Calculated properties

[r2SCAN+rVV10] Ba1 Fe2 Se3 (Pnma, orthorhombic): longitudinal acoustic velocity (v_L) = 3.51 km/s, shear sound velocity = 1.93 km/s, Debye temperature T_D = 218 K [observed: Debye temperature 205 K (orthorhombic, double chains of edge-sharing FeSe4 tetrahedra, single crystal, calorimetric, heat capacity)]